Calculated properties

tetragonal Sc<sub>2</sub>Cu<sub>2</sub>Sr<sub>3</sub>O<sub>5</sub>S<sub>2</sub> [I4/mmm], at the r2SCAN geometry
functional: G0W0 from r2SCAN, plus r2SCAN's shift by spin-orbit coupling
calculated band-gap energy: 3.3 eV
measured: band gap = 3.11 eV (powder, diffuse reflectance)

rhombohedral NpRb<sub>4</sub>O<sub>6</sub> [R-3c]
functional: HSE06
calculated band-gap energy: 1.4 eV

Ce2PaO6 [P-3m1]
functional: HSE06
calculated band-gap energy: 0.2 eV

trigonal V<sub>2</sub>CrSr<sub>3</sub>O<sub>9</sub> [P-3m1]
functional: HSE06
calculated band-gap energy: 0.8 eV

tetragonal lanthanum oxybromide [P4/nmm], at the r2SCAN geometry
functional: G0W0 from PBE
calculated band-gap energy: 6.0 eV
measured: optical gap = 5.35 eV (powder, diffuse reflectance edge)

Ti2NiRuSb2 [I-42d]
functional: GW (G0W0 from r2SCAN)
calculated band-gap energy: 0.6 eV

monoclinic titanium difluoride [Pc]
functional: HSE06
calculated band-gap energy: 1.8 eV

Sr3InRhO6 [R-3c]
functional: GW (G0W0 from r2SCAN)
calculated band-gap energy: 3.5 eV